Computed values

Ag2CdSnSe4 [Pc] was studied in AMSET without the carriers' screening of phonons (r2SCAN's bands fitted to HSE06's, with spin-orbit coupling), where its AMSET-calculated hole mobility μ_h at 300 K equals 28 cm²/(V s), its AMSET-calculated p-type power factor maximized over carrier concentration at 300 K equals 6.2 μW/(cm K²), its p-type Seebeck coefficient S (10¹⁹ cm⁻³, 300 K, AMSET) equals 308 μV/K, its dimensionless figure of merit at 300 K, optimized over hole concentration, for an assumed phonon thermal conductivity equals 0.16, its second-best-axis μ_p at 300 K computed with AMSET equals 26 cm²/(V s) and its intrinsic hole–polar-phonon scattering rate at 300 K equals 64.2 per ps.
Within AMSET without the carriers' screening of phonons (r2SCAN's bands fitted to HSE06's, with spin-orbit coupling), SrZn2Sb2 [Pnma] (temperature: 300, bands: hse06, carriers: holes, doping: 19) is found to have an AMSET-calculated hole mobility μ_h at 300 K of 80 cm²/(V s), a second-best-axis μ_p at 300 K computed with AMSET of 61 cm²/(V s), a Fröhlich scattering fraction for holes in the impurity-free crystal at 300 K of 94 %, an intrinsic hole–polar-phonon scattering rate at 300 K of 48.3 per ps, an AMSET-calculated mobility at 300 K for a hole concentration of 10¹⁹ cm⁻³ of 58 cm²/(V s) and an AMSET-predicted p-type electrical conductivity at a carrier density of 10¹⁹ cm⁻³ and T = 300 K of 92 S/cm. As measured, SrZn2Sb2 (P-3m1) has a hole mobility of 95 cm²/(V s) (polycrystal, 1.5e+19 carriers per cm³, 300 K, Hall mobility, van der Pauw Hall effect).
orthorhombic Au₃Bi₂PbPt₂Sc₅Sn₂ [No. 44] (temperature: 300, bands: hse06, carriers: holes, doping: 19) was studied in AMSET without the carriers' screening of phonons (r2SCAN's bands fitted to HSE06's, with spin-orbit coupling), where its AMSET-calculated hole mobility μ_h at 300 K equals 832 cm²/(V s), its second-best-axis μ_p at 300 K computed with AMSET equals 813 cm²/(V s), its Fröhlich scattering fraction for holes in the impurity-free crystal at 300 K equals 90 %, its intrinsic hole–polar-phonon scattering rate at 300 K equals 5.1 per ps, its AMSET-calculated mobility at 300 K for a hole concentration of 10¹⁹ cm⁻³ equals 385 cm²/(V s) and its AMSET-predicted p-type electrical conductivity at a carrier density of 10¹⁹ cm⁻³ and T = 300 K equals 617 S/cm.
half-Heusler TiCoSb [F-43m] was studied in AMSET without the carriers' screening of phonons (r2SCAN's bands fitted to HSE06's, with spin-orbit coupling), where its AMSET-calculated hole mobility μ_h at 300 K equals 43 cm²/(V s), its AMSET-calculated p-type power factor maximized over carrier concentration at 300 K equals 32.7 μW/(cm K²), its p-type Seebeck coefficient S (10¹⁹ cm⁻³, 300 K, AMSET) equals 420 μV/K, its dimensionless figure of merit at 300 K, optimized over hole concentration, for an assumed phonon thermal conductivity equals 0.60, its second-best-axis μ_p at 300 K computed with AMSET equals 43 cm²/(V s) and its intrinsic hole–polar-phonon scattering rate at 300 K equals 26.6 per ps.
Within AMSET without the carriers' screening of phonons (r2SCAN's bands fitted to HSE06's, with spin-orbit coupling), monoclinic SeTe₂ [No. 14] (temperature: 300, bands: hse06, carriers: holes, doping: 19) is found to have an AMSET-calculated hole mobility μ_h at 300 K of 41 cm²/(V s), a second-best-axis μ_p at 300 K computed with AMSET of 45 cm²/(V s), a Fröhlich scattering fraction for holes in the impurity-free crystal at 300 K of 91 %, an intrinsic hole–polar-phonon scattering rate at 300 K of 56.4 per ps, an AMSET-calculated mobility at 300 K for a hole concentration of 10¹⁹ cm⁻³ of 33 cm²/(V s) and an AMSET-predicted p-type electrical conductivity at a carrier density of 10¹⁹ cm⁻³ and T = 300 K of 53 S/cm.
Within AMSET (r2SCAN's bands fitted to HSE06's, with spin-orbit coupling), monoclinic Br₅Ca₄Sb [No. 10] is found to have an AMSET-calculated hole mobility μ_h at 300 K of 10 cm²/(V s), a p-type Seebeck coefficient S (10¹⁹ cm⁻³, 300 K, AMSET) of 361 μV/K, a second-best-axis μ_p at 300 K computed with AMSET of 2 cm²/(V s), an intrinsic hole–polar-phonon scattering rate at 300 K of 252.5 per ps, a Fröhlich scattering fraction for holes in the impurity-free crystal at 300 K of 92 % and an AMSET-predicted p-type electrical conductivity at a carrier density of 10¹⁹ cm⁻³ and T = 300 K of 22 S/cm.
NaBiTeSe [R3m] (temperature: 300, bands: hse06, carriers: holes, doping: 19) was studied in AMSET without the carriers' screening of phonons (r2SCAN's bands fitted to HSE06's, with spin-orbit coupling), where its AMSET-calculated hole mobility μ_h at 300 K equals 8 cm²/(V s), its second-best-axis μ_p at 300 K computed with AMSET equals 10 cm²/(V s), its Fröhlich scattering fraction for holes in the impurity-free crystal at 300 K equals 95 %, its intrinsic hole–polar-phonon scattering rate at 300 K equals 183.7 per ps, its AMSET-calculated mobility at 300 K for a hole concentration of 10¹⁹ cm⁻³ equals 8 cm²/(V s) and its AMSET-predicted p-type electrical conductivity at a carrier density of 10¹⁹ cm⁻³ and T = 300 K equals 13 S/cm.
orthorhombic AlGa₁₈InN₂₀ [No. 25] (temperature: 300, bands: hse06, carriers: holes, doping: 19) was studied in AMSET (r2SCAN's bands fitted to HSE06's, with spin-orbit coupling), where its AMSET-calculated hole mobility μ_h at 300 K equals 271 cm²/(V s), its second-best-axis μ_p at 300 K computed with AMSET equals 128 cm²/(V s), its Fröhlich scattering fraction for holes in the impurity-free crystal at 300 K equals 74 %, its intrinsic hole–polar-phonon scattering rate at 300 K equals 6.0 per ps, its AMSET-calculated mobility at 300 K for a hole concentration of 10¹⁹ cm⁻³ equals 61 cm²/(V s) and its AMSET-predicted p-type electrical conductivity at a carrier density of 10¹⁹ cm⁻³ and T = 300 K equals 98 S/cm.
CaAl2Si2-type As₂BaMg₂ [No. 164] (temperature: 300, bands: hse06, carriers: holes, doping: 19) was studied in AMSET without the carriers' screening of phonons (r2SCAN's bands fitted to HSE06's, with spin-orbit coupling), where its AMSET-calculated hole mobility μ_h at 300 K equals 33 cm²/(V s), its second-best-axis μ_p at 300 K computed with AMSET equals 38 cm²/(V s), its Fröhlich scattering fraction for holes in the impurity-free crystal at 300 K equals 98 %, its intrinsic hole–polar-phonon scattering rate at 300 K equals 86.7 per ps, its AMSET-calculated mobility at 300 K for a hole concentration of 10¹⁹ cm⁻³ equals 25 cm²/(V s) and its AMSET-predicted p-type electrical conductivity at a carrier density of 10¹⁹ cm⁻³ and T = 300 K equals 41 S/cm.
Within AMSET without the carriers' screening of phonons (r2SCAN's bands fitted to HSE06's, with spin-orbit coupling), rhombohedral Au₃BiSb₃Y₃ [No. 161] (temperature: 300, bands: hse06, carriers: holes, doping: 19) is found to have an AMSET-calculated hole mobility μ_h at 300 K of 47 cm²/(V s), a second-best-axis μ_p at 300 K computed with AMSET of 41 cm²/(V s), a Fröhlich scattering fraction for holes in the impurity-free crystal at 300 K of 90 %, an intrinsic hole–polar-phonon scattering rate at 300 K of 27.2 per ps, an AMSET-calculated mobility at 300 K for a hole concentration of 10¹⁹ cm⁻³ of 38 cm²/(V s) and an AMSET-predicted p-type electrical conductivity at a carrier density of 10¹⁹ cm⁻³ and T = 300 K of 61 S/cm.
Y3Au3Bi4 [I-43d] (temperature: 300, bands: hse06, carriers: holes, doping: 19) was studied in AMSET without the carriers' screening of phonons (r2SCAN's bands fitted to HSE06's, without spin-orbit coupling), where its AMSET-calculated hole mobility μ_h at 300 K equals 129 cm²/(V s), its second-best-axis μ_p at 300 K computed with AMSET equals 129 cm²/(V s), its Fröhlich scattering fraction for holes in the impurity-free crystal at 300 K equals 88 %, its intrinsic hole–polar-phonon scattering rate at 300 K equals 14.8 per ps, its AMSET-calculated mobility at 300 K for a hole concentration of 10¹⁹ cm⁻³ equals 100 cm²/(V s) and its AMSET-predicted p-type electrical conductivity at a carrier density of 10¹⁹ cm⁻³ and T = 300 K equals 161 S/cm.
Within AMSET (r2SCAN's bands fitted to HSE06's, with spin-orbit coupling), wurtzite aluminum antimonide (temperature: 300, bands: hse06, carriers: holes, doping: 19) is found to have an AMSET-calculated hole mobility μ_h at 300 K of 628 cm²/(V s), a second-best-axis μ_p at 300 K computed with AMSET of 818 cm²/(V s), a Fröhlich scattering fraction for holes in the impurity-free crystal at 300 K of 88 %, an intrinsic hole–polar-phonon scattering rate at 300 K of 6.9 per ps, an AMSET-calculated mobility at 300 K for a hole concentration of 10¹⁹ cm⁻³ of 174 cm²/(V s) and an AMSET-predicted p-type electrical conductivity at a carrier density of 10¹⁹ cm⁻³ and T = 300 K of 279 S/cm. Experimentally, AlSb (ZnS type, F-43m) has a hole mobility of 420 cm²/(V s).